Calculated properties

compound & space group & system & measured & method & mean atomic volume [Å3/atom] \\
\hline
Fe2O & P-3m1 & - & - & mBEEF & 10.5 \\
Hf3FeRh2 & P4/mmm & - & - & MACE-MPA-0 (machine-learned potential) & 16.8 \\
TiGeO4 & I-4 & - & - & MACE-MPA-0 (machine-learned potential) & 20.7 \\
K2CaTiSe4 & P-1 & ordered variant in P-1 & - & r2SCAN meta-GGA & 26.8 \\
AgPtCuAl5 & P4mm & - & - & r2SCAN meta-GGA & 15.0 \\
Ti5Ni2Si2Ge2 & P3m1 & - & - & GGA-PBEsol & 14.8 \\
LuMoN2 & R-3m & - & - & r2SCAN meta-GGA & 11.4 \\
RhIn2 & Fddd & - & - & r2SCAN meta-GGA & 19.9 \\
ordered MoTaS1.5Te2.5 & P3m1 & - & - & r2SCAN+rVV10 & 23.3 \\
SrCaAsN & Cmcm & - & - & GGA-PBEsol & 21.1 \\
RhNiAgIr3 & Amm2 & - & - & BEEF-vdW & 14.8 \\
Cd4GeSTe4 & I4mm & - & - & GGA-PBEsol & 26.7 \\
La2Pt4InSi3 & P-4m2 & (001) biaxial strain, ε = +2% & - & GGA-PBEsol & 19.2 \\
Ce2AgAuGe2 & P3m1 & - & - & GGA-PBEsol & 21.6 \\
Lu2ZnGe2 & Immm & - & - & HSE06 hybrid DFT & 20.2 \\
Tl2CdTiS4 & I-42m & - & - & MACE-MPA-0 (machine-learned potential) & 25.9 \\
Ru3PdGa4 & R-3m & - & - & GGA-PBEsol & 13.6 \\
LiTaS3 & Pnma & (010) biaxial strain, ε = +1% & - & PET-OMAD-S (machine-learned potential) & 18.2 \\
VCo4Ga3 & Cmcm & - & - & GGA-PBEsol & 11.5 \\
ordered Hf0.5Zr0.5CuGa & P-3m1 & - & - & GGA-PBEsol & 15.9 \\
Ce2O2Cl5 & Cmmm & - & - & LDA+U & 25.1 \\
RhCuF6 & C2/m & C2/m order with 33% unlike pairs & - & rVV10 & 12.7 \\
fluorite-type SrCl2 & - & - & volume = 28.30 Å³/atom (diffraction) & HSE06+D3 & 28.2 \\
CoPdAu2In & P3m1 & - & - & HSE06 hybrid DFT & 18.5 \\
KAsHf2O6 & Amm2 & - & - & GGA-PBEsol & 13.7 \\
C10H10Fe & P21/c & - & - & rVV10 & 8.8 \\
ordered Ga0.625Al0.375P0.75As0.25 & Cm & - & - & PET-OMat-S (machine-learned potential) & 21.5 \\
Ni6Cu5Al & Immm & ε_[010] = -2%, uniaxial & - & GGA-PBEsol & 10.9 \\
B1 GaAs & - & - & GaAs (F-43m): volume = 22.59 Å³/atom (diffraction) & r2SCAN meta-GGA & 18.9 \\
Pt6Cu8SnPb & P-1 & -0.5% biaxial strain in the (001) plane & - & PET-OMat-S (machine-learned potential) & 14.7 \\
LaNiAl & P-62m & +0.8% biaxial strain in the (0001) plane & - & r2SCAN meta-GGA & 20.2 \\
Xe & Fm-3m & - & - & DFT-LDA & 50.1 \\